monoclinic ordered WS0.5Se1.5 (P2/m), atomically thin sheet, layer number N = 1 / PBE0@PBE / theoretical Eg (direct): 2.878 eV
monoclinic ordered In0.75Ga0.25Se (Cm), atomically thin sheet, layer count 2 / revPBE+D3(BJ) (remark: doubtful) / valence band maximum below the vacuum level: 5.68 eV
rhombohedral Mg2AsBr (R3m), neutral missing arsenic atom (VAs), cell size N_atoms = 28 / GGA-PBEsol / mean outward relaxation of the nearest neighbours around the defect: -0.105 Å / maximum host-atom displacement Δr_max: 0.884 Å
tetragonal ScTiN2 (P4/mmm) / GGA-PBE (remark: doubtful) / excess enthalpy over a mechanical mixture of Fm-3m ScN and Fm-3m TiN: 27.59 meV per atom
(100) tetragonal BaCuNiAs2 surface (I-4m2), 8.4-Å-thick slab / GGA-PBE / average distance from each atom to its closest neighbor: 2.547 Å / z_max − z_min of the slab's atomic positions: 6.838 Å / smallest interatomic separation: 2.307 Å
(11-20) trigonal ordered Ge0.75Si0.25 surface (P3m1), hydrogen-terminated film, 12.0 Å thick / r²SCAN (remark: doubtful: it includes the strain energy of another functional's geometry) / excess energy per unit surface area vs. the bulk and free H2 molecules: 0.305 J m-2
GaAl3PSb2As (Pm), Ge substituting for Sb (next to 4 Al), 1 in 8 / PET-OMat-S (machine-learned potential) / substitutional energy: 0.57 eV
cubic Tl3AsSe4 (I-43m) / HSEsol / theoretical Eg: 1.34 eV
baddeleyite-type TiO2 (P21/c), (001) surface, 5.0 Å film / r²SCAN / surface energy γ: 0.82 J m-2 [observed: TiO2 (rutile, P42/mnm): mean surface energy 2.2 J/m² (anhydrous surface)]
Ge3N2O3 (Cmcm) / GGA-PBEsol / E_form: -0.90 eV/atom
4H-BaRuO3 (P63/mmc), Sb substituting for Ru, 1 in 8 / GGA-PBEsol / unit-cell edge length a: 5.700 Å / lattice constant c: 9.542 Å / mean dopant–neighbour distance over the 6 closest atoms: 2.001 Å / volume change per atom: 1.998 %
Cd2MgZnS3Te (Pm), neutral Cd vacancy (next to 3 S and 1 Te), 32-atom cell / PBEsol+D3(BJ) (remark: doubtful: the moment doesn't fit the electron count, so bands are partly filled on this k-mesh) / theoretical maximum bandgap in the neighbourhood of the Fermi energy: 1.444 eV / theoretical energy gap between occupied and unoccupied states: 0.000 eV
titanium monosilicide, slab model of the (010) surface, ≈10 Å thick, Ti → Hf substitution at the outermost Ti sites / SCAN / E_vac − EF: 3.48 eV
trigonal ordered SnSi1.5Ge1.5C (P3m1) / GGA-PBEsol (remark: doubtful: it includes the strain energy of another functional's geometry) / excess enthalpy over a mechanical mixture of P3m1 Sn2Si3C5 and P3m1 Sn2Si3Ge5: 267.3 meV per atom
trigonal Ga3Sc2AlN6 (P31m) / GGA-PBE (remark: doubtful: it includes the strain energy of another functional's geometry) / E_form: -0.97 eV/atom
tetragonal Rb2KAsClF5 (I4mm) / HSE06@PBE / theoretical Eg: 5.44 eV
monoclinic Ti4MoN5 (C2/m), substitutional carbon impurity at the nitrogen site (CN) (next to 2 Mo and 4 Ti), site fraction 1/15 / LDA / D(E) averaged from about 0.4 eV below to about 0.4 eV above EF: 0.398 states/eV per atom
monoclinic ordered Hf0.6Zr0.4N (C2/m) / PET-MAD-S 1.6 (machine-learned potential) (remark: without LO-TO splitting) / highest Γ-point phonon frequency: 507 cm^-1
tungsten diselenide, substitutional niobium impurity at the tungsten site (NbW) in a sheet, Nb doping level: 25% / r²SCAN (remark: doubtful: the moment doesn't fit the electron count, so bands are partly filled on this k-mesh) / net spin magnetization integrated over the cell: 0.625 μB / maximum spin magnetic moment on a single atom: 0.102 μB
monoclinic indium(III) sulfide (Cc) / GGA-PBEsol / unit-cell edge length a: 11.96 Å / cell length b: 6.931 Å / lattice constant c: 7.349 Å / angle β between the conventional lattice vectors a and c: 123.5 deg
c-boron arsenide / r²SCAN / volume per atom: 13.7 Å^3/atom [observed: volume 13.63 Å³/atom (diffraction)]
(001) monoclinic PtPdSe4 surface (P2_1/c), 8.9-Å-thick slab / HSE06@PBE / theoretical Eg (direct): 0.956 eV
tetragonal zinc oxide (P4_2/mnm), substitutional copper impurity at the zinc site (CuZn), Cu doping level: 25% / GGA-PBEsol (remark: doubtful: the run may have ended in a false, metastable or unconverged electronic or spin state) / net spin magnetization integrated over the cell: 0.250 μB / maximum spin magnetic moment on a single atom: 0.144 μB
monoclinic ordered W0.5Mo0.5Te2 (Pm) / PBE+D3(BJ) / mean spacing of neighbouring layers: 6.712 Å
tetragonal ordered Al0.5In0.5P (P-4m2) / GLLB-SC / conduction-band effective mass: 0.33 m_0
(11-20) rhombohedral CdSiN2 surface (R3m), 9.4-Å-thick slab / GGA-PBE / electron affinity χ: 4.59 eV
monoclinic ordered W0.75Mo0.25Se1.75Te0.25 (Cm), substitutional antimony impurity at the tungsten site (SbW) (site 1 of 3), site fraction 1/6 / vdW-DF2 (remark: doubtful: it includes the strain energy of another functional's geometry) / substitutional energy: 3.41 eV
MgNSe3, neutral antisite selenium on the magnesium sublattice (SeMg) in a sheet, relative to the pure elements, supercell of 30 atoms / LDA (remark: doubtful: it includes the strain energy of another functional's geometry) / energy of formation: 3.36 eV
(101) tetragonal BaMn2Sb2 surface (I4/mmm), 4.2-Å-thick slab / r²SCAN (remark: not the ground state) / E_vac − EF: 4.07 eV
(100) tetragonal LaFeSi surface (P4/nmm), 16.2-Å-thick slab / GGA-PBEsol (remark: doubtful) / E_vac − EF: 3.23 eV [observed: LaFeSi (P4/nmm): work function 3.2 eV (powder)]
LiAl, (110) film, about 11 Å thick / r²SCAN / D(E) averaged from about 0.2 eV below to about 0.2 eV above EF: 0.228 states/eV per atom
K2WBr3Cl3 (Fmm2) / r²SCAN / volume per atom: 28.7 Å^3/atom